DFT results

MnGeO4 [Pnc2] | r2SCAN | volume: 9.1 Å³/atom
Ra2ThSbO6 [R-3] | HSE06 | calculated least direct gap: 3.00 eV
Ti2S3 [R-3c] | r2SCAN | volume: 17.8 Å³/atom
RbGd2AsS2 [P-3m1] | PBE | net magnetic moment: 0.00 μB/atom
TiTa2CAs [Cmcm] | r2SCAN | net magnetic moment: 0.00 μB/atom
CsBaVS4 [P21/m] | PBE | volume: 32.7 Å³/atom
MgHg2Se3 [Imm2] | HSE06 | calculated least direct gap: 0.97 eV
Ag3F8 [P-1] | HSE06 | calculated least direct gap: 2.43 eV | density: 4.39 g/cm³
RbSrPS4 [P21] | PBE | density: 2.72 g/cm³ | energy above competing phases: -56 meV/atom | cohesive energy: 3.78 eV/atom
YCrB4 [Pbam] | r2SCAN | volume: 9.8 Å³/atom; vs observed: volume 9.87 Å³/atom (diffraction)
TaMnPt2Sn2 [I-42d] | PBE | net magnetic moment: 0.67 μB/atom
Co2Ni3Zn5 [C222_1] | r2SCAN | net magnetic moment: 0.00 μB/atom
RbTaS3 [Pnma] | r²SCAN+rVV10 | density: 4.45 g/cm³ | energy above competing phases: -26 meV/atom | cohesive energy: 5.01 eV/atom
Fe3Sn [Pm-3m] | r2SCAN | net magnetic moment: 1.98 μB/atom; vs observed: Fe3Sn (P63/mmc): net moment 1.7 μB/atom (at 2 K, by SQUID magnetometry, on a single crystal)
Rb3LaV2O8 [P-3m1] | HSE06 | calculated band gap: 5.06 eV
LiNi3Ga2O8 [R-3m] | r2SCAN | formation energy: -1.57 eV/atom
Rb2PdH2 [I4/mmm], start: r²SCAN | GW (G₀W₀@r²SCAN) | calculated band gap: 2.32 eV
SrCN2 [I4/mcm] | r2SCAN | shear modulus: 42 GPa | Young's modulus: 105 GPa
ramsdellite manganese dioxide [Pnma] | r²SCAN+U | calculated band gap once filled with Li: 1.20 eV
CsRbPa2Se6 [P4/mmm] | HSE06 | calculated band gap: 1.56 eV
RbEuO2 [R-3m] | r2SCAN | volume: 18.0 Å³/atom; vs observed: volume 17.98 Å³/atom (diffraction)
Cr2SbO6 [P4_2/mnm] | PBE+U | largest atomic moment: 2.22 μB | magnetisation: 0.60 T | size of the spin polarisation at Fermi level: 100 % | lead of parallel spins over the best other order: 35 meV per magnetic atom
Li2SrMg(PO4)2 [P-3] | G0W0 with the Bethe-Salpeter equation (from r²SCAN) | calculated optical gap by G0W0 and the Bethe-Salpeter equation: 8.55 eV | energy of the lowest direct exciton by G0W0 and the Bethe-Salpeter equation: 8.57 eV | calculated binding energy of the exciton that the optical gap counts: 0.90 eV
BeAl2Te4 [I-4] | HSEsol | calculated least direct gap: 2.31 eV | density: 4.85 g/cm³ | energy above competing phases: -9 meV/atom